DFT results

* In2AsBi (space group I-42d): PET-MAD-S 1.6+D3(BJ) (machine-learned potential) V/N 32.4 Å³ per atom
* yttrium nickel phosphide (YNiP) (space group P63/mmc): DFT-LDA V/N 16.0 Å³ per atom
* Rb4ClBr3 (space group Pm-3m), -1.2% uniaxial strain along [110]: DFT (PBEsol) V/N 38.8 Å³ per atom
* strontium chloride (SrCl2) (space group P42/mnm): MACE-MPA-0 (machine-learned potential) V/N 34.8 Å³ per atom [measured: SrCl2 (Fm-3m): volume 28.30 Å³/atom (diffraction)]
* molybdenum gallium silicide (Mo6GaSi) (space group Pm-3): TPSS V/N 14.9 Å³ per atom
* Zr2ReRh intermetallic (space group P4/mmm): DFT (PBEsol) V/N 17.3 Å³ per atom
* Sc4La3BiO12 (space group P1), +1% biaxial strain in the (001) plane: r2SCAN meta-GGA V/N 13.6 Å³ per atom
* 3R-CuGaO2: r2SCAN meta-GGA V/N 11.0 Å³ per atom [measured: volume 11.32 Å³/atom (diffraction)]
* rhodium nickel copper silicide (RhNiCuSi) (space group F-43m): DFT (PBEsol) V/N 11.6 Å³ per atom
* SrRhGa intermetallic (space group P4/nmm): HSE06 hybrid DFT V/N 24.3 Å³ per atom
* ordered SnCl1.5Br0.5 (space group Cmcm): r2SCAN+rVV10 V/N 33.3 Å³ per atom
* indium telluride (In2Te) (space group R-3m), at 4 GPa: DFT (PBEsol) V/N 26.8 Å³ per atom
* double perovskite Ba2ScNbO6, at 8 GPa: PET-OMat-S (machine-learned potential) V/N 13.8 Å³ per atom
* SrCaAl2Si2O8F2 (space group C2): PBEsol+D3 V/N 11.0 Å³ per atom
* rock-salt ZnSe: r2SCAN meta-GGA V/N 18.8 Å³ per atom [measured: ZnSe (F-43m): volume 22.76 Å³/atom (diffraction)]
* CrRh (space group Pmma): SevenNet-l3i5 (machine-learned potential) V/N 13.1 Å³ per atom
* ordered Cd0.5Zn0.5O (space group C222): r2SCAN meta-GGA V/N 13.8 Å³ per atom
* InAl3P2As2 (space group P-4m2), +2% uniaxial strain along [110]: r2SCAN meta-GGA V/N 23.0 Å³ per atom
* Ag4CaBi2 intermetallic (space group R-3m): TM V/N 22.4 Å³ per atom
* Sc2TeSeH2 (space group P-6m2): DFT-LDA V/N 14.2 Å³ per atom
* Rb4HCl2Br (space group P2/m), +1% uniaxial strain along [100]: DFT (PBEsol) V/N 35.0 Å³ per atom
* barium lanthanum selenide (BaLa2Se3) (space group P-3m1): HSE06 hybrid DFT V/N 30.4 Å³ per atom
* GaAl3As2PSb (space group Cm): PET-OMat-S (machine-learned potential) V/N 24.4 Å³ per atom
* WPtAgAl intermetallic (space group F-43m): SevenNet-l3i5 (machine-learned potential) V/N 15.7 Å³ per atom